{"compound": "InMo3O9", "space_group": "P6mm", "method": "r2SCAN meta-GGA", "atomic volume [Å3/atom]": 14.3}
{"compound": "Sn7Au2Ca", "space_group": "I4/mmm", "method": "HSE06 hybrid DFT", "atomic volume [Å3/atom]": 26.3}
{"compound": "SnS2", "space_group": "R-3m", "method": "SevenNet-0+D3(BJ) (machine-learned potential)", "atomic volume [Å3/atom]": 22.6}
{"compound": "Au4PdY", "space_group": "F-43m", "method": "SG4", "atomic volume [Å3/atom]": 18.5}
{"compound": "ZrSn2O4", "space_group": "P42/mbc", "method": "MACE-MPA-0 (machine-learned potential)", "atomic volume [Å3/atom]": 17.9}
{"compound": "Pb3AsClBr2", "space_group": "P4/mmm", "method": "PET-OMat-S (machine-learned potential)", "atomic volume [Å3/atom]": 33.7}
{"compound": "SrNb2O6", "space_group": "P-31m", "system": "-0.8% biaxial strain in the (0001) plane", "method": "DFT (PBEsol)", "atomic volume [Å3/atom]": 14.1, "observed": "unstrained SrNb2O6 (P21/c): volume = 13.18 Å³/atom (diffraction)"}
{"compound": "Li2HgSiSeTe3", "space_group": "P1", "method": "PET-OMAD-S (machine-learned potential)", "atomic volume [Å3/atom]": 28.6}
{"compound": "BaSrMg2Zn2N4", "space_group": "Amm2", "method": "DFT (PBEsol)", "atomic volume [Å3/atom]": 17.1}
{"compound": "BeTe", "space_group": "F-43m", "system": "+2.4% uniaxial strain along [110]", "method": "DFT-LDA", "atomic volume [Å3/atom]": 21.7}
{"compound": "Cd3Be2SSe4", "space_group": "I-4m2", "system": "-3% biaxial strain in the (001) plane", "method": "r2SCAN meta-GGA", "atomic volume [Å3/atom]": 22.4}
{"compound": "Nb10Ta", "space_group": "C2/m", "system": "at 15 GPa", "method": "r2SCAN meta-GGA", "atomic volume [Å3/atom]": 16.7}
{"compound": "Al6Cu", "space_group": "I4/mmm", "method": "DFT (PBEsol)", "atomic volume [Å3/atom]": 15.3}
{"compound": "CsY2TlTe4", "space_group": "P-6m2", "system": "-1.2% biaxial strain in the (0001) plane", "method": "HSE06 hybrid DFT", "atomic volume [Å3/atom]": 36.5}
{"compound": "GeCl3", "space_group": "R-3", "system": "at 1 GPa", "method": "rev-vdW-DF2", "atomic volume [Å3/atom]": 27.3}
{"compound": "γ-Ta2Ba4O9", "space_group": "P63/m", "system": "-2.4% uniaxial strain along [1-100]", "method": "r2SCAN meta-GGA", "atomic volume [Å3/atom]": 17.6, "observed": "unstrained Ta2Ba4O9 (P63/m): volume = 17.83 Å³/atom (diffraction)"}
{"compound": "Co3NiSe4S4", "space_group": "C2/m", "method": "r²SCAN+rVV10", "atomic volume [Å3/atom]": 16.4}
{"compound": "wurtzite InSb", "space_group": "P63mc", "system": "+2.4% uniaxial strain along [0001]", "method": "HSE06 hybrid DFT", "remark": "doubtful: the k-mesh, or the interpolation on it, may be too coarse", "atomic volume [Å3/atom]": 35.4, "observed": "unstrained InSb (F-43m): volume = 34.12 Å³/atom (diffraction)"}
{"compound": "In3Al2P2As3", "space_group": "Imm2", "method": "r2SCAN meta-GGA", "atomic volume [Å3/atom]": 25.0}
{"compound": "B19 AuTi", "system": "at 10 GPa", "method": "MACE-MPA-0 (machine-learned potential)", "atomic volume [Å3/atom]": 16.0, "observed": "AuTi (Pm-3m) at ambient pressure: volume = 17.23 Å³/atom (diffraction)"}
{"compound": "GaZnTi", "space_group": "P63/mmc", "method": "r²SCAN+D3(BJ)", "atomic volume [Å3/atom]": 14.8}
{"compound": "CuAgK2Te2", "space_group": "P-6m2", "method": "SevenNet-0 (machine-learned potential)", "atomic volume [Å3/atom]": 31.7}
{"compound": "ordered Sn0.25Ge0.75P", "space_group": "Pm", "method": "r²SCAN+D3(BJ)", "atomic volume [Å3/atom]": 22.9}
{"compound": "monoclinic TaBiBa2O6", "method": "PET-MAD-S 1.6 (machine-learned potential)", "atomic volume [Å3/atom]": 15.7}
{"compound": "Ni3Pt4RuSi4", "space_group": "Pm", "method": "r2SCAN meta-GGA", "atomic volume [Å3/atom]": 12.9}
{"compound": "Hf2SC MAX phase", "method": "DFT (PBEsol)", "atomic volume [Å3/atom]": 14.4}
{"compound": "SnLi2Te3", "space_group": "Imm2", "method": "MS2", "atomic volume [Å3/atom]": 32.2}
{"compound": "MnDySb2", "space_group": "P4/nmm", "method": "r2SCAN meta-GGA", "atomic volume [Å3/atom]": 25.1}
{"compound": "AuPt3Zr2Hf2", "space_group": "Pmm2", "method": "r2SCAN meta-GGA", "atomic volume [Å3/atom]": 19.1}
{"compound": "CrRhTe", "space_group": "Cmcm", "system": "at 4 GPa", "method": "DFT-LDA", "atomic volume [Å3/atom]": 17.9}
{"compound": "ErSeI", "space_group": "Pmmn", "system": "+1% biaxial strain in the (001) plane", "method": "rVV10", "remark": "not the ground state", "atomic volume [Å3/atom]": 34.8}
{"compound": "BiRbSTe", "space_group": "R3m", "method": "DFT (PBEsol)", "atomic volume [Å3/atom]": 32.6}